[DFT (PBE)] TlTaCl6 [R-3, No. 148]: computed smallest direct gap = 2.76 eV
[hybrid DFT (HSE06)] Ba4PbBr10 [Immm, No. 71]: computed smallest direct gap = 4.70 eV
[DFT (PBE)] AuScS2 [R-3m, No. 166]: computed smallest direct gap = 1.87 eV
[DFT (r2SCAN)] Ba2CrUO6 [Fm-3m]: computed smallest direct gap = 1.71 eV
[hybrid DFT (HSE06)] BaAg2SiS4 [I-42m, No. 121]: computed smallest direct gap = 2.50 eV [measured: smallest direct gap = 2.7 eV (powder, diffuse reflectance)]
[hybrid DFT (HSE06)] Fr3Ra2SbBr4 [P-3m1, No. 164]: computed smallest direct gap = 1.22 eV
[r²SCANh] Sr2YTaO6 [Fm-3m, No. 225]: computed smallest direct gap = 4.91 eV, ρ_calc = 6.22 g cm⁻³, energy above the lowest-energy combination of other phases = 67 meV per atom [measured: Sr2YTaO6 (P21/c): optical gap = 4.7 eV (at room temperature, from the onset of optical absorption)]
[hybrid DFT (HSE06)] BaAg2Hg2O4 [P4/nbm, No. 125]: computed smallest direct gap = 1.32 eV
[hybrid DFT (HSE06)] ZnSiTe3 [C2/m]: computed smallest direct gap = 1.43 eV
[DFT (r2SCAN)] BeAl2C2 [R-3m, No. 166]: computed smallest direct gap = 2.34 eV
[hybrid DFT (HSE06)] NaAg2SbS4 [I222]: computed smallest direct gap = 1.37 eV
[hybrid DFT (HSE06)] Ag5Hg2Cl9 [I4/mmm, No. 139]: computed smallest direct gap = 1.60 eV
[hybrid DFT (HSE06)] LiPbCu2F7 [Cc, No. 9]: computed smallest direct gap = 4.55 eV, ρ_calc = 5.23 g cm⁻³
[hybrid DFT (HSE06)] Mn5Se2S3 [R3m]: computed smallest direct gap = 3.09 eV, ρ_calc = 3.73 g cm⁻³
[DFT (r2SCAN)] SrFe2S4 [I422, No. 97]: computed smallest direct gap = 1.47 eV
[hybrid DFT (HSE06)] Cs2CaThO4 [Pnnm, No. 58]: computed smallest direct gap = 4.11 eV
[r²SCAN+rVV10] TeSe2 [Pbca, No. 61], spin polarisation off: computed smallest direct gap = 1.13 eV
[hybrid DFT (HSE06)] Sr3Al2W2O12 [P-4m2, No. 115]: computed smallest direct gap = 4.01 eV
[DFT (r2SCAN)] CaFe2O4 [R3m, No. 160]: computed smallest direct gap = 1.46 eV [measured: CaFe2O4 (orthorhombic, Pnma): band gap = 1.9 eV]
[HSEsol] RbBiHf2O6 [Amm2, No. 38]: computed smallest direct gap = 4.96 eV, energy above the lowest-energy combination of other phases = 19 meV per atom
[DFT (r2SCAN)] Rb3Na2Y5O10 [P-1, No. 2]: computed smallest direct gap = 4.35 eV
[r²SCANh] LuTaO4 [P2_1/m, No. 11]: computed smallest direct gap = 4.17 eV, ρ_calc = 11.76 g cm⁻³, energy above the lowest-energy combination of other phases = 222 meV per atom [measured: LuTaO4 (phase not stated): density = 9.75 g/cm³]
[hybrid DFT (HSE06)] CsCuCdSe2 [I-4m2, No. 119]: computed smallest direct gap = 2.04 eV
[hybrid DFT (HSE06)] BaTeO3 [P2_1/m, No. 11]: computed smallest direct gap = 3.88 eV, ρ_calc = 5.51 g cm⁻³, energy above the lowest-energy combination of other phases = -30 meV per atom [measured: smallest direct gap = 3.8 eV (powder, diffuse reflectance)]
[r²SCAN+U] V3Tc2F15 [P1, No. 1]: computed smallest direct gap = 0.18 eV
[hybrid DFT (HSE06)] LiPbBO3 [P-1, No. 2]: computed smallest direct gap = 4.50 eV
[hybrid DFT (HSE06)] ScGaTe3 [P3m1, No. 156]: computed smallest direct gap = 0.76 eV
[hybrid DFT (HSE06)] Ca2AuAs [Fm-3m, No. 225]: computed smallest direct gap = 0.38 eV
[HSEsol] Cu2MgS2 [P4_2/nmc, No. 137]: computed smallest direct gap = 1.61 eV, ρ_calc = 4.15 g cm⁻³, energy above the lowest-energy combination of other phases = 65 meV per atom
[r²SCAN+U] Mn2FeNbO6 [R3, No. 146]: computed smallest direct gap = 1.87 eV
[hybrid DFT (HSE06)] CrSbS3 [Pnma, No. 62]: computed smallest direct gap = 2.15 eV
[hybrid DFT (HSE06)] Na3AuS2 [R-3c, No. 167]: computed smallest direct gap = 3.99 eV